First-principles data

At the DFT (r2SCAN) level, Nb₂Pd (I4/mmm, tetragonal) shows a net magnetic moment μ of 0.00 μB per atom. At the r²SCAN+rVV10 level, Tl₂Cu₂HfSe₄ (C222, orthorhombic) shows a mass density of 7.68 g/cm^3, an energy above the convex hull of competing phases of 50 meV atom⁻¹ and a cohesive energy (E_coh) of 4.10 eV/atom. According to r²SCAN+rVV10, U₃Fe₃Sb₄ (I4̄3d, cubic) has a mass density of 10.73 g/cm^3, an energy above the convex hull of competing phases of 129 meV atom⁻¹, a cohesive energy (E_coh) of 4.70 eV/atom and a Fermi-level density of states of 0.85 per eV per atom. According to DFT (r2SCAN), ordered MgNiGa₁.₅Al₀.₅ (Cm, monoclinic) has an electrical resistivity of a square nanowire 8 nm wide at room temperature (r2SCAN) of 20.2 uOhm cm. According to DFT-PBEsol, Ba₃TlN (P6₃/mmc, hexagonal) has a cell volume per atom of 34.0 A^3/atom. At the hybrid DFT (HSE06) level, Cs₃GaWO₆ (Cmc2₁, orthorhombic) shows a theoretical bandgap of 4.90 eV. At the r²SCAN+rVV10 level, barium hydride nitride (P6₃/mmc, hexagonal) shows an E_f of -0.73 eV/atom. At the DD-RSH-CAM with spin-orbit coupling level, Li₄ZnO₃ (I4̄m2, tetragonal) shows a theoretical bandgap of 6.94 eV. According to isotropic Eliashberg theory in PBEsol, CaZnSi (P6₃/mmc, hexagonal) has a superconducting T_c within the isotropic approximation to Eliashberg theory of 0.0 K. According to DFT (r2SCAN), Hf₂V₂AlC₂N (P6₃/mmc, hexagonal) has a root-mean-square Fermi speed ⟨v_F²⟩^(1/2) of 1.71 10⁵ m/s. At the DFT-PBEsol level, SrLa3Si4 (Amm2) shows a cell volume per atom of 25.2 A^3/atom. At the r²SCAN+rVV10 level, Ca₂H₂(CN₂) (P3̄m1, trigonal) shows a static dielectric constant κ of 7.8. According to r²SCAN+rVV10, Cs₂As₄O₇ (Pmma, orthorhombic) has an E_f of -1.51 eV/atom. According to r²SCAN, of the electrons alone, BeB₂Se₄ (Pc, monoclinic) has an index of refraction (n) of 2.628 and a birefringence of 0.068. According to DFT (r2SCAN), cubic BZO (Pm3̄m, cubic) has an electronic dielectric constant of 4.48, a min ω_opt(Γ) of 104 cm^-1, a highest Γ-point phonon frequency including LO–TO splitting of 691 cm^-1 and a mean wavenumber of the polar vibrational modes of 126 cm^-1. Measurements on BaZrO3 (Pm-3m) find an electronic permittivity of 4. At the r²SCAN+rVV10 level, CuAu-type NaBi shows a middle principal plasma frequency normalised by the highest of 1. At the DFT (r2SCAN) level, NaZnGaN₂ (P3m1, trigonal) (temperature: 300) shows a phonon thermal conductivity κ_ph in the direction where it is highest, from the Boltzmann equation with r2SCAN at room temperature of 11.31 W m⁻¹ K⁻¹, a minimum over directions of the r2SCAN lattice thermal conductivity (LTC) at room temperature of 4.10 W m⁻¹ K⁻¹, a lattice thermal conductivity anisotropy κ_max/κ_min at room temperature (r2SCAN) of 2.8, an isotropic average of the lattice thermal conductivity tensor at room temperature without isotopic disorder (phonon Boltzmann equation, r2SCAN meta-GGA) of 9.06 W m⁻¹ K⁻¹, a mean relative phonon linewidth at room temperature (r2SCAN) of 1.6 % and a four-phonon scattering fraction for heat-carrying modes at room temperature from the Boltzmann transport equation with r2SCAN of 11 %. At the r²SCAN+rVV10 level, LaTh2B2C3 (P2/m) shows a cell volume per atom of 16.5 A^3/atom. At the r²SCAN+rVV10 level, La₂Th₃Sn₃C (P6₃/mcm, hexagonal) shows a net magnetic moment μ of 0.08 μB per atom. At the PBEsol, at 300 K with vibrations level, ErMgTl (P-62m) shows a mean atomic volume at room temperature from the PBEsol functional with lattice vibrations of 24.50 A^3/atom. According to DFT (r2SCAN), LiZrCd₂ (Fm3̄m, cubic) has a mass density of 6.74 g/cm^3, an energy above the convex hull of competing phases of 104 meV atom⁻¹, a cohesive energy (E_coh) of 2.45 eV/atom and a Fermi-level density of states of 0.49 per eV per atom. At the the Hubbard-I limit (on PBEsol, with multiplets scaled to measurement) level, YbIn₂Te₃ (I4/mmm, tetragonal) shows a valency of the f-element ion within the Hubbard-I approximation of 2. At the DFT (r2SCAN) level, lead difluoride (Amm2, orthorhombic) shows a highest piezoelectric coupling k² for thickness-longitudinal vibration of 34.0 %, a maximum longitudinal piezoelectric strain coefficient of 52.2 pC/N, a largest e_33 over all crystal orientations of 2.50 C/m², a max. clamped-film piezoelectric constant e31,f of 1.29 C/m², a piezoelectric voltage coefficient g_33 along the direction of its maximum of 162.2 mV m/N and a maximum piezoelectric energy-harvesting FOM (e31,f)²/(ε_0ε_r) of 4.7 GPa. At the DFT (r2SCAN) level, CaNi2Si2 (I4/mmm) shows a smallest principal value of the plasma frequency tensor of 5.42 eV, a largest principal value of the plasma frequency tensor of 5.43 eV, a root-mean-square Fermi speed ⟨v_F²⟩^(1/2) of 5.59 10⁵ m/s, a ρ × λ of 9.6 10⁻¹⁶ Ω m², a resistivity × electron MFP, best axis of 9.0 10⁻¹⁶ Ω m² and a ρλ along the worst axis of 11.3 10⁻¹⁶ Ω m². According to DFT (r2SCAN), SrTl4 (I4/mmm) has a cell volume per atom of 30.9 A^3/atom. At the DFT (r2SCAN) level, niobium dihydride (P6₃mc, hexagonal) shows an E_f of -0.24 eV/atom. According to r²SCAN+rVV10, CsY₄Se₅ (R3̄m, rhombohedral) (without spin polarization) has an E_f of -2.04 eV/atom. According to DFT (r2SCAN), BaZn₂N₂ (P3̄m1, trigonal) has an E_f of -0.30 eV/atom. At the DFT-PBEsol level, YThP₂ (P4/mmm, tetragonal) shows a smallest principal value of the phonon-limited resistivity tensor at room temperature with spin-orbit coupling (SOC) of 13.42 uOhm cm, a ρ_max/ρ_min over crystal directions (SOC included) of 1.07, an electrical resistivity due to phonon scattering at 77 K in the Ziman approximation, with spin-orbit interaction of 1.77 uOhm cm, a phonon-limited (1/ρ)(dρ/dT) at room temperature (with SOC) of 0.38 % per K, an electron transport lifetime τ_tr at room temperature (Drude model, SOC included) of 16.8 fs and a Drude plasma frequency ω_p from PBEsol with SOC of 4.61 eV. At the r²SCAN+rVV10 level, PbSnBr₂ (R3̄m, rhombohedral) shows a cell volume per atom of 44.5 A^3/atom. At the r²SCAN+rVV10 with independent particles and HSE06's gap, at 589 nm level, cotunnite-type SnCl2 (Pnma) shows a birefringence Δn at 589 nm for a photon energy below the direct gap of 0.104 and a refractive index at 589 nm (for photon energies below the direct gap) of 2.29. At the hybrid DFT (HSE06) level, potassium octafluorotantalate(V) (P6₃mc, hexagonal) shows a net magnetic moment μ of 0.00 μB per atom.